{"formula": "TaSi₂", "sg": "Fddd", "xc": "DFT-PBEsol", "volume [A^3/atom]": 14.4, "measured": "TaSi2 (P6422): volume 14.47 Å³/atom (diffraction)"}
{"formula": "CsLiVO₃", "sg": "Cmcm", "xc": "PBE+U", "volume [A^3/atom]": 17.4}
{"formula": "fluorite-type CoSi₂", "sg": "Fm3̄m", "xc": "PET-OMat-S (machine-learned potential)", "volume [A^3/atom]": 12.8, "measured": "volume 12.87 Å³/atom (diffraction)"}
{"formula": "Ti3AlN4", "sg": "Pm-3m", "case": "on the lattice of Sc3AlN4", "xc": "SevenNet-l3i5 (machine-learned potential)", "Hill shear modulus [GPa]": 90.65, "modulus of elasticity (Hill average) [GPa]": 226.9, "elastic modulus C11 [GPa]": 227.4, "elastic modulus C12 [GPa]": 114.4, "elastic modulus C44 [GPa]": 124.4}
{"formula": "PbBi₂Te₄", "case": "nanosheet", "xc": "DFT-r2SCAN", "IP [eV]": 5.56}
{"formula": "Sn2GeSiO8", "sg": "P2/m", "case": "+2.25% biaxial strain in the (001) plane", "xc": "DFT-PBE", "lattice constant a [Å]": 4.696, "lattice constant b [Å]": 3.099, "cell parameter along the c axis [Å]": 8.977, "calculated density [g/cc]": 5.928, "nearest-neighbor distance averaged over all atoms [Å]": 1.912, "distance from silicon to the closest atom in its first coordination shell [Å]": 1.765}
{"formula": "Rh₂MnSi", "sg": "Fm3̄m", "xc": "DFT-PBEsol", "K_0 [GPa]": 238}
{"formula": "Hf₄ZrC₄O", "sg": "R3m", "case": "+1.6% uniaxial deformation along [11̄00], cell otherwise fixed", "xc": "DFT-PBE", "computed band gap [eV]": 0.00}
{"formula": "Tl₃AsSe₃", "sg": "R3m", "case": "under an applied pressure of 1 GPa", "xc": "HSE06@PBE", "computed band gap [eV]": 0.96, "measured": "Tl3AsSe3 (R3m) at ambient pressure: band gap 1.3 eV"}
{"formula": "Ba₂HfZrO₆", "sg": "Fm3̄m", "case": "-3% (001) biaxial strain, out-of-plane dimension fixed", "xc": "DFT-PBE", "reciprocal of the direction-averaged inverse hole effective mass [m_0]": 1.120}
{"formula": "Mg2TiSiO6", "sg": "R-3", "case": "R-3 order with 100% unlike pairs", "xc": "SevenNet-0 (machine-learned potential)", "volume [A^3/atom]": 9.8}
{"formula": "HfTiO4", "sg": "Pmmm", "case": "+0.75% uniaxial strain along [010]", "xc": "DFT-PBE", "reciprocal of the direction-averaged inverse hole effective mass [m_0]": 2.445, "energy difference ΔE with respect to the unstrained lattice [meV/atom]": 0.675, "uniaxial normal stress (compression negative) [GPa]": 2.795}
{"formula": "Ca₃Hf₃Cd₂C₂", "sg": "P4̄m2", "case": "biaxially strained by +3% in the (001) plane", "xc": "DFT-PBEsol", "energy difference ΔE with respect to the unstrained lattice [meV/atom]": 17.90, "mean in-plane stress σ_∥ (positive = tensile) [GPa]": 4.428}
{"formula": "Sr2Fe2OS2F2", "sg": "I4/mmm", "case": "+2% uniaxial strain along [100]", "xc": "revTPSS", "net spin moment [μ_B/atom]": 0.88}
{"formula": "cubic HfO2", "sg": "Fm-3m", "xc": "DFT-r2SCAN", "remark": "doubtful", "volume [A^3/atom]": 10.6, "measured": "volume 11.15 Å³/atom (diffraction)"}
{"formula": "HfSnI₈", "sg": "P2", "xc": "DFT (LDA)", "formation energy per atom [eV atom⁻¹]": -0.98}
{"formula": "Ti₈Al₄CN₃", "sg": "P3̄m1", "case": "biaxially strained by -1% in the (0001) plane", "xc": "DFT-r2SCAN", "DOS within ~0.4 eV of E_F [states/eV per atom]": 0.419, "energy difference ΔE with respect to the unstrained lattice [meV/atom]": 2.987, "mean in-plane stress σ_∥ (positive = tensile) [GPa]": -3.578}
{"formula": "wurtzite CdTe", "sg": "P63mc", "case": "-2% biaxial strain in the (11-20) plane", "xc": "DFT-PBEsol", "volume [A^3/atom]": 33.6, "measured": "unstrained CdTe (F-43m): volume 34.01 Å³/atom (diffraction)"}
{"formula": "RuCo₂Ni", "sg": "P4/mmm", "xc": "LAK", "remark": "doubtful: it includes the strain energy of another functional's geometry", "formation energy per atom [eV atom⁻¹]": 0.11}
{"formula": "Pb₂Zr₇O₁₆", "sg": "R3̄", "xc": "MACE-MPA-0 (machine-learned potential)", "formation energy per atom [eV atom⁻¹]": -3.15}
{"formula": "BiSbSe₃", "case": "nanosheet, biaxial strain ε_∥ = -1.2%", "xc": "DFT-r2SCAN", "energy difference ΔE with respect to the unstrained lattice [meV/atom]": 2.745, "avg. in-plane σ_2D (tension > 0) [N/m]": -1.203}
{"formula": "Pt2Mo-type VNi2", "sg": "Immm", "case": "+1% uniaxial strain along [100]", "xc": "PET-OMAD-S (machine-learned potential)", "energy difference ΔE with respect to the unstrained lattice [meV/atom]": 0.739, "uniaxial normal stress (compression negative) [GPa]": 2.035}
{"formula": "LaYAl₂O₆", "sg": "R32", "xc": "LAK", "minimum optical phonon frequency ω_min at the Γ point (imaginary modes negative) [1/cm]": -69.96}
{"formula": "BaLaCd₁₀", "sg": "Pmmm", "xc": "PET-MAD-S 1.6 (machine-learned potential)", "formation energy per atom [eV atom⁻¹]": -0.24}
{"formula": "NbWGeSi₃", "sg": "Amm2", "case": "biaxially strained by +1.2% in the (100) plane", "xc": "rev-vdW-DF2", "DOS within ~0.2 eV of E_F [states/eV per atom]": 0.274}
{"formula": "Al₆N₅P", "sg": "P3m1", "xc": "DFT-PBEsol", "volume [A^3/atom]": 11.7}
{"formula": "Ag2H6SeSO10", "sg": "P1", "case": "on the lattice of Na2H6SeSO10", "xc": "vdW-DF-C09", "conduction-band effective mass [m_0]": 0.60}
{"formula": "Li₂TaNbO₆", "sg": "R3", "case": "biaxially strained by +2.4% in the (0001) plane", "xc": "PET-MAD-S 1.6 (machine-learned potential)", "volume [A^3/atom]": 10.9}
{"formula": "CdZn₄S₄Se", "sg": "R3m", "xc": "DFT-PBEsol", "reciprocal of the direction-averaged inverse hole effective mass [m_0]": 0.327}
{"formula": "FeCoPd", "sg": "Imm2", "xc": "DFT-PBEsol", "calculated density [g/cc]": 9.958, "nearest-neighbor distance averaged over all atoms [Å]": 2.514, "lattice constant a [Å]": 2.631, "lattice constant b [Å]": 3.466, "cell parameter along the c axis [Å]": 8.089, "mean Pd-site bond distance (CN = 12) [Å]": 2.612}
{"formula": "MnNi₂Al", "sg": "Fm3̄m", "case": "+3% uniaxial strain parallel to [001]", "xc": "DFT-PBEsol", "DOS within ~0.2 eV of E_F [states/eV per atom]": 0.678, "average Fermi velocity [10⁵ m/s]": 4.168, "spin polarization near the Fermi level [%]": -35.01, "maximum local spin moment [μ_B]": 3.192, "energy difference ΔE with respect to the unstrained lattice [meV/atom]": 1.067, "uniaxial normal stress (compression negative) [GPa]": 0.783}
{"formula": "ZrTiSe2Te2", "case": "sheet, +0.75% biaxial strain in its plane", "xc": "PET-MAD-S 1.6 (machine-learned potential)", "remark": "without LO-TO splitting", "ω_max(Γ) [1/cm]": 262}